| Compound | Space group | System | Method | Result | experiment |
|---|---|---|---|---|---|
| Be$_2$Hg$_2$STe$_3$ | No. 25 | (001)-plane biaxial strain: -3% | optB86b-vdW | cell volume per atom 25.5 Å³ per atom | - |
| BaYCuS$_3$ | No. 63 | under +2.25% shear between [001] and [010] | r²SCAN | mean NN distance 2.538 Å; shortest center-to-vertex distance in the Cu coordination polyhedron 2.326 Å; first-shell Cu bond distance (max.) 2.400 Å | - |
| hexagonal-diamond Ge | - | uniaxial strain ∥ [1$\bar{1}$00]: -2% | vdW-DF3-opt2 | cell volume per atom 22.9 Å³ per atom | unstrained Ge (Fd-3m): volume 22.64 Å³/atom (298 K, diffraction) |
| Sr6SnO8 | Fm-3m | - | r²SCAN | hole effective mass m$_h$* harmonically averaged over directions 1.327 mₑ | - |
| Mg$_3$CdS$_4$ | No. 215 | - | r2SCAN+D4 | average high-frequency dielectric constant 4.135; long-wavelength index of refraction (isotropic average) 2.034; birefringence (n$_e$ − n$_o$) 0.000 | - |
| Zr4AgAu3Zn4 | Imm2 | - | r²SCAN | mean separation ⟨d⟩ between gold and its 11 closest neighbors 2.898 Å | - |
| Mg2NiAu4 | I4/mmm | - | optB86b-vdW | cell volume per atom 17.4 Å³ per atom | - |
| Al$_2$S$_2$Se | No. 109 | at the lattice parameters of Ga$_2$S$_2$Se | r²SCAN | mean NN distance 2.292 Å; ⟨d⟩ from the Al site to its 4 NNs 2.312 Å | - |